With PET-OMAD-S (machine-learned potential), we obtain for InScO3 (#161) ((0001)-plane biaxial strain: +2%) a volume of 12.4 Å³ per atom. Calculations on Zn2RhLi (#225) with WC yield a volume of 13.2 Å³ per atom. With DFT-PBE, we obtain for LiV2O4 (P21/m) (-3% uniaxial strain along [001]) a volume of 10.8 Å³ per atom. In the lab, unstrained LiV2O4 (Fd-3m) shows a volume of 10.00 Å³/atom (295 K, diffraction). Calculations on NbTaTi2N4 (#160) ((0001)-plane biaxial strain: +1.6%) with PET-OMAD-S (machine-learned potential) yield a volume of 10.0 Å³ per atom. Calculations on TiZrN2 (#123) with DFT-PBE yield a volume of 11.0 Å³ per atom. Calculations on BiInCo4 (#187) (at 3 GPa) with PET-OMat-S (machine-learned potential) yield a volume of 14.3 Å³ per atom. Calculations on CoNiCuAl3 (Cmcm) (at 9 GPa) with DFT (r2SCAN) yield a volume of 11.6 Å³ per atom. With DFT-PBE, we obtain for CoFe2Lu2Si5 (#72) a volume of 14.4 Å³ per atom. Calculations on MoReO6 (#123) ((001)-plane biaxial strain: +1%) with DFT (r2SCAN) yield a volume of 13.6 Å³ per atom. Calculations on sidorenkite (MnNa3CPO7) (-2% uniaxial strain parallel to [001]) with DFT-PBEsol yield a volume of 11.9 Å³ per atom. When unstrained MnNa3CPO7 (P21/m) is measured, the volume is 12.01 Å³/atom (300 K, diffraction). With DFT (r2SCAN), we obtain for ScAlO3 (P63/mmc) a volume of 10.3 Å³ per atom. When ScAlO3 (Pnma) is measured, the volume is 9.30 Å³/atom (283 K, diffraction). Calculations on Ni7Fe (#65) with DFT-PBEsol yield a volume of 10.5 Å³ per atom.